DFT results

formula; symmetry; case; method; result; observed
VSn₂Se₆; P-3m1; -; PBE+D3(BJ); formation energy -0.41 eV/atom; -
β-GaAlO3; C2/m; +3.6% biaxial strain in the (010) plane, other dimensions held; RPBE; calculated smallest direct gap 2.520 eV; GaAlO3 (alloy, R-3c): band gap 6.45 eV (film, XPS energy-loss onset)